Q: What does HSE06+D3(BJ) give for a sheet of Hf2VSnSe8 [P2/m] (1 layer) (remark: not the ground state; doubtful: it includes the strain energy of another functional's geometry)?
A: The formation energy is -0.9 eV/atom.

Q: What does MACE-MPA-0 (machine-learned potential) give for SiGeC3 [Cm]?
A: The transverse speed of sound in a polycrystal is 5.005 km/s and the elastic Debye temperature is 756.7 K.

In experiments on V (bcc, Im-3m), the mean surface energy is 2.5 J/m².
Q: What does TM give for the bcc vanadium(0001) surface (thickness t = 10.6 Å) (remark: doubtful: it includes the strain energy of another functional's geometry)?
A: The surface energy is 3.3 J/m2.

In experiments on bulk AlAs (F-43m), the smallest direct gap is 3.13 eV (Gamma-Gamma).
Task: estimate the r2SCAN meta-GGA result for the WZ aluminum arsenide(11-20) surface (thickness t = 10.0 Å).
Answer: calculated smallest direct gap 2.169 eV

Task: estimate the DFT (PBEsol) result for Bi substituting for Si in CaAlSiO4F [C2/c] (1 in 4).
Answer: net spin moment of the cell 1 μB and largest spin moment on one atom 0.234 μB

Q: What does r2SCAN meta-GGA give for the RhCoCu2Al6(11-20) surface [P3m1] (thickness t = 4.1 Å)?
A: The surface energy is 1.6 J/m2.

Task: estimate the DFT-LDA result for CuTiGe [I4/mmm].
Answer: density of states within about 0.4 eV of the Fermi level 0.435 states/eV per atom

Q: What does DFT (PBEsol) give for the Cr_Ir defect in arsenopyrite-type iridium pernitride (1 in every 16 substituted)?
A: The substitution energy is -1.0 eV.

Experiment gives bulk ZrTiO4 (alloy, Pbcn) a band gap of 3.65 eV (diffuse reflectance at room temperature).
Task: estimate the HSE06 hybrid DFT result for the (001) surface of ZrTiO4 [C2/m] (14.4 Å film).
Answer: calculated smallest direct gap 4.341 eV

Q: What does GW (G₀W₀@r2SCAN) give for a neutral Pb interstitial in MgPb3SnS5 [Cm] (30-atom cell)?
A: The calculated widest gap near the Fermi level is 0.682 eV and the calculated gap between filled and empty levels is 0.682 eV.

Task: estimate the HSE06 hybrid DFT result for the LiLaAg2P2(10-10) surface [P-3m1] (thickness t = 3.7 Å) (remark: doubtful: the gap is so narrow that the bands may be crossed or inverted).
Answer: calculated band gap 0.1 eV

Q: What does r2SCAN meta-GGA give for the Pb_Sb defect (site 1 of 3) in Ba2AgZn3Sb4 [C222] (1 in every 12 substituted)?
A: The lattice constant a is 7.120 Å, the lattice constant b is 7.122 Å, the lattice constant c is 10.56 Å, the mean distance from the doped site to its 4 nearest neighbours is 2.858 Å and the change in volume per atom is 0.393 %.